formula & symmetry & system & functional & remark & result & lab value \\
\hline
ZrIn2Ga & I4/mmm & - & vdW-DF2 & - & atomic volume 23.5 Å^3/atom & - \\
RbKLiP & P63mc, No. 186 & - & HSE & - & θD from elastic constants 172.2 K & - \\
AgNCO & P21/m, No. 11 & -4.5% uniaxial strain along [100] & PET-MAD-S 1.6+D3(BJ) (machine-learned potential) & without LO-TO splitting & maximum zone-center phonon frequency (no LO-TO splitting) 2223 cm^-1 & unstrained AgNCO (P21/m): highest zone-centre phonon 2152 cm⁻¹ (powder, FT-IR absorption) \\
RbLiHgTe2 & Cmme, No. 67 & - & HISS+SOC & - & theoretical Eg 2.40 eV & - \\
LiMoOsAl & F-43m, No. 216 & - & HSE & - & lowest optical-branch frequency at the BZ center (negative for an imaginary mode) 176.7 cm^-1 & - \\
KLiPdCl6 & P312, No. 149 & - & DD-RSH-CAM & - & theoretical Eg 4.26 eV & - \\
Pb5S4Se & I4/mmm, No. 139 & - & r2SCAN+rVV10 & - & conduction-band effective mass 0.16 m_e & - \\
MgLu3O & Pm-3m, No. 221 & - & r²SCAN & - & bulk elastic modulus 81 GPa & - \\
LiAuH2 & R-3m, No. 166 & - & r²SCAN & - & hole eff. mass (directional harmonic avg.) 0.138 m_e & - \\
hcp magnesium & - & -2.4% uniaxial strain along [11-20] & r²SCAN & - & c-axis length 5.139 Å; mass density 1.811 g cm⁻³; average nearest-neighbor distance 3.115 Å; minimum first-shell coordination distance d_min of Mg 3.115 Å; longest Mg–X distance (X = first-shell neighbor) 3.191 Å; average lateral strain 0.631 % & unstrained Mg (P63/mmc): density 1.74 g/cm³ (cast); unstrained Mg (hexagonal, P63/mmc): a = 3.2, c = 5.2 Å (293 K) \\
Al4NiZn3 & P4/mmm & - & r²SCAN & - & mass density 5.205 g cm⁻³; average nearest-neighbor distance 2.654 Å; length of lattice vector a 2.757 Å; c-axis length 15.22 Å; avg. NN distance at the Al site (14 neighbors) 2.875 Å & - \\
Fe3GaSi2 & P6/mmm, No. 191 & +0.8% biaxial strain in the (0001) plane & r²SCAN & - & theoretical Eg 0.00 eV & - \\
In2PSb & I-42d, No. 122 & - & r²SCAN & - & mass density 5.275 g cm⁻³; average nearest-neighbor distance 2.639 Å; length of lattice vector a 6.236 Å; c-axis length 12.38 Å; P–neighbour distance averaged over the 4 closest atoms 2.579 Å & - \\
Ti4Co3Cu & Pmmm, No. 47 & +4.5% shear strain between [100] and [010] & DFT-LDA & - & density of states N(E) averaged over approximately EF ± 0.2 eV 1.207 states/eV per atom; largest single-site spin moment (m_max) 0.000 μ_B & - \\
Sc3Pb & P63/mmc, No. 194 & - & PET-OMat-S (machine-learned potential) & - & bulk elastic modulus 57 GPa & - \\
Hg3NI3 & Pm, No. 6 & - & PET-OMat-S (machine-learned potential) & - & lowest optical-branch frequency at the BZ center (negative for an imaginary mode) 12.22 cm^-1 & - \\